r2SCAN+rVV10 predicts that Cu2TaS4 (space group I-42m) has a mass per unit volume of 4.85 g cm⁻³, a decomposition energy ΔE<sub>d</sub> (compound minus competing phases) of 106 meV/atom, a cohesive energy per atom of 4.76 eV/atom and an electronic density of states at the Fermi level N(E<sub>F</sub>) of 0.49 per eV per atom.
DFT-HSE06 gives KLaO<sub>2</sub> (space group R-3m, no. 166) a net spin moment of 0.00 μB/atom.
DFT-r2SCAN gives CsLiS (space group P2<sub>1</sub>3, no. 198) a V/N of 27.0 Å3/atom.
r2SCAN+U+rVV10 gives AgMnF5 (space group #2) a max. atomic moment of 3.22 Bohr magnetons, a magnetization of 0.38 T, an abs((N_↑ − N_↓)/(N_↑ + N_↓)) at E<sub>F</sub> of 100 % and a lowest energy among non-FM spin configurations, referenced to FM of 30 meV per magnetic atom.
DFT-r2SCAN predicts that Y2VReN6 (space group R3) has a mass per unit volume of 7.08 g cm⁻³, a decomposition energy ΔE<sub>d</sub> (compound minus competing phases) of 53 meV/atom and a cohesive energy per atom of 5.98 eV/atom.
r2SCAN+rVV10 predicts that NaLa6OsI12 (space group #148) has a net spin moment of 0.00 μB/atom.
Experimentally, SrHgO2 (P3221) has a volume of 20.14 Å³/atom (diffraction). DFT-PBE gives SrHgO2 (space group R-3m) a V/N of 20.9 Å3/atom.
As measured, Na4FeO3 (Cc) has a volume of 14.99 Å³/atom (diffraction). DFT-r2SCAN predicts that Na<sub>4</sub>FeO<sub>3</sub> (space group Cmc2<sub>1</sub>, no. 36) has a V/N of 15.9 Å3/atom.
DFT-r2SCAN predicts that KO<sub>3</sub> (potassium ozonide) (space group Cmcm, no. 63) has a calculated VBM–CBM gap of 1.63 eV.
r2SCAN+D4 gives H<sub>6</sub>Si<sub>2</sub>O (space group Cmc2<sub>1</sub>, no. 36) a heat of formation of -0.45 eV/atom.
DFT-HSE06 predicts that BaMg<sub>2</sub>F<sub>6</sub> (space group P-31m, no. 162) has a net spin moment of 0.00 μB/atom.
r2SCAN+rVV10 predicts that LaVI<sub>6</sub> (space group R3, no. 146) has a net spin moment of 0.25 μB/atom.